Ca12Al14O33 (I-4) / r2SCAN / lattice constant a: 12.003 Å / lattice constant c: 11.904 Å
diamond-cubic Ge (Fd-3m, no. 227) / AM05 (remark: without LO-TO splitting) / top optical phonon: 286 cm-1; vs lab value: highest zone-centre phonon = 300 cm⁻¹ (at room temperature, by Raman spectroscopy, on intrinsic Ge)